Crystal, Symmetry, Case, Functional, V/N [Å³ per atom], experimental value
Ti3Sb, P63/mmc, -, GGA-PBE, 17.8, Ti3Sb (Pm-3n): volume = 17.76 Å³/atom (diffraction)
SrHgZn, P63/mmc, -, r²SCAN, 26.7, -
Zr5Pb3P, P63/mcm, -, r²SCAN, 21.9, -
Rb2AgRhCl6, Fm-3m, -, r2SCAN+rVV10, 24.8, -
Cs3Tl2Pb, I4/mmm, -, GGA-PBE, 53.4, -
Sc2Au2In, P42/mnm, -, r²SCAN, 20.2, -
GdAu2, I4/mmm, -, r²SCAN, 21.4, -
MgNiH3, Pm-3m, -, r²SCAN, 7.3, -
Li3VO4·8H2O, P1, -, r2SCAN+rVV10, 8.5, -
W4ReSi3, I4/mcm, -, r²SCAN, 14.1, -
ZrOS, P213, no spin, r2SCAN+rVV10, 15.5, ZrOS (P213): volume = 15.40 Å³/atom (diffraction)
TiNbVSn, Pmmm, -, GGA-PBE, 17.5, -
BaMgGe, P4/nmm, -, r²SCAN, 28.8, volume = 28.42 Å³/atom (diffraction)
PbPdF4, I4/mcm, -, optB86b-vdW, 15.8, -
Mn2OBr2, I4/mmm, -, r2SCAN+U, 22.6, -
ordered Fe2Ga0.75Al0.25, Immm, -, r²SCAN, 12.4, -
UNi4Al, Cmmm, -, r²SCAN, 13.8, -
Na2OsO4, P-62m, -, r²SCAN, 11.7, -
MgPdAl2, Cmcm, -, r²SCAN, 17.1, -
TlLaO3, P21/m, -, HSE, 15.7, -
LiBH4 (lithium borohydride), Ama2, -, GGA-PBE, 8.6, -
RbIrF7, R3, -, r²SCAN, 16.6, -
TlCaSiF7, Cmcm, -, r²SCAN, 16.5, -
Mn2Fe2Al, I4/mmm, -, r²SCAN, 13.0, -
Ca2CdSb2, Pnma, -, r2SCAN+rVV10, 29.3, "volume = 29.25 Å³/atom (120 K, diffraction)"
CoVCl6, R-3, -, r2SCAN+U+rVV10, 20.7, -
Ta3C2N, P63mc, -, r²SCAN, 11.1, -
LaMnC, P42/nnm, -, r²SCAN, 19.2, -
Sc2RhAl3, P63/mmc, -, r²SCAN, 17.1, -
MgMnGe, P4/nmm, -, r²SCAN, 17.5, volume = 17.21 Å³/atom (diffraction)
Rb2MoF6, I4/mmm, -, GGA-PBE, 19.8, -
Ce3Ga, Pm-3m, -, GGA-PBE, 25.4, -